Simulation summary

| Compound | Space group | System | experiment | Functional | Remark | Result |
|---|---|---|---|---|---|---|
| Ag8Ni | I4/mmm, #139 | +1.5% isotropic strain within the (001) plane | - | HSE12 | - | D(E) averaged from about 0.2 eV below to about 0.2 eV above E_F 0.225 states/eV per atom; energy relative to the unstrained structure 1.189 meV/atom; mean biaxial stress (tension positive) 0.780 GPa |
| TiVGe2Si2 | F222, #22 | - | - | PET-OMat-S (machine-learned potential) | - | formation energy -0.37 eV/atom |
| YLuAu4O8 | I-4 | - | - | SevenNet-l3i5 (machine-learned potential) | - | volume per atom 13.0 Å³/atom |
| Ruddlesden-Popper Sr2SnO4 | I4/mmm | - | Sr2SnO4 (Cmce): optical gap = 4.6 eV (roughly, at an unstated temperature, by optical absorption) | LDA | - | calculated minimum direct energy gap 3.021 eV |
| Fe2Co4Si3Ge | Pmm2 | -2% uniaxial strain along [001] | - | PET-OMat-S (machine-learned potential) | - | volume per atom 12.0 Å³/atom |
| C9H3Cl2NO2S | C2/c, #15 | under an applied pressure of 3 GPa | C9H3Cl2NO2S (C2/c): a = 18.03 Å (single crystal, 120 K, single-crystal X-ray diffraction, on the paper's own axes) | HSE06+D3 | - | unit-cell edge length a 17.25 Å; cell length b 5.589 Å; cell length c 18.26 Å; mass per unit volume 2.104 g/cm³; average nearest-neighbour interatomic distance 1.314 Å; minimum distance from C to its nearest neighbors 1.072 Å |
| Zn6InO8 | Fm-3m | on the lattice of Cu6InO8 | - | PBEsol | doubtful: the average over energy may be far from the value at the Fermi level itself, and can even change the other way | D(E) averaged from about 0.4 eV below to about 0.4 eV above E_F 0.280 states/eV per atom |
| V2Pd3 | I4/mmm, #139 | [110] axis strained uniaxially by -1.5% | - | PET-MAD-S 1.6 (machine-learned potential) | - | volume per atom 14.1 Å³/atom |
| Lu4Sc2IrO12 | P1, #1 | - | - | HSE06 | - | largest atomic spin magnetic moment 1.474 μ_B |
| WSi | P2_13, #198 | [111] axis strained uniaxially by +4.5% | - | LDA | - | volume per atom 14.3 Å³/atom |
| NbMnFe | Imma, #74 | - | - | PET-OMat-S (machine-learned potential) | - | Hill shear modulus 64.93 GPa; E_VRH 172.7 GPa; Poisson's ratio (Voigt–Reuss–Hill average) 0.330; longitudinal sound speed in the polycrystalline material 5.453 km/s; transverse acoustic velocity v_T in polycrystalline form 2.745 km/s; Debye temperature Θ_D from the average sound velocity 388.9 K |
| TaW4Cr4 | I4/mmm | - | - | SevenNet-0 (machine-learned potential) | - | lowest ω_opt(Γ) (< 0 if imaginary) 64.24 1/cm |